compound; space group; system; functional; theoretical bandgap energy [eV]; observed
AlB₃P₄; R3m, rhombohedral; -; DFT (PBEsol); 0.0; -
NbPdNO; P4/nmm, tetragonal; in the NbNiNO lattice; hybrid DFT (HSE06); 0.0; -
CrMn₂I₆; C2/m, monoclinic; under biaxial strain of +1% in the (001) plane, other dimensions fixed; hybrid DFT (HSE06); 2.0; -
V₅CoSi₂; P-4m2, tetragonal; -; hybrid DFT (HSE06); 0.0; -
CuAuAl₂Se₄; I-4, tetragonal; at 4 gigapascals; HSEsol; 1.9; -
Ba₂CoPtN; P4/mmm, tetragonal; at 6 gigapascals; HISS; 0.0; -
ZnMoN₂; P-6m2, hexagonal; -; hybrid DFT (HSE06); 0.0; -
Zr₂GeC MAX phase; P6₃/mmc, hexagonal; under biaxial strain of +2.25% in the (0001) plane, other dimensions fixed; DFT (PBEsol); 0.0; -
Ti₂MoGe₆; C222, orthorhombic; biaxially strained by +0.5% in the (001) plane; hybrid DFT (HSE06); 0.0; -
Li₂MoTe₄; I-42m, tetragonal; at 1 gigapascals; PBEsol+DMFT; 0.0; -
Sr₂PbO₄ (strontium orthoplumbate); I4/mmm, tetragonal; in the Sr₂SnO₄ lattice; vdW-DF-C09; 1.5; Sr2PbO4 (Pbam): optical gap 1.75 eV (roughly, at room temperature, by diffuse reflectance, on a powder)
Ca₅PdAg₄; P4/mmm, tetragonal; -; DFT (r2SCAN); 0.0; -
Cs₂CoSeSF; Cm, monoclinic; +2% [11-20] uniaxial strain; r2SCAN+rVV10; 1.2; -
ScAuV2O7; C2; -; DFT (r2SCAN); 2.0; -
SnP (tin monophosphide); R-3m, rhombohedral; -; sX-LDA; 0.0; -
Sc₈Si; I4/mmm, tetragonal; -; hybrid DFT (HSE06); 0.0; -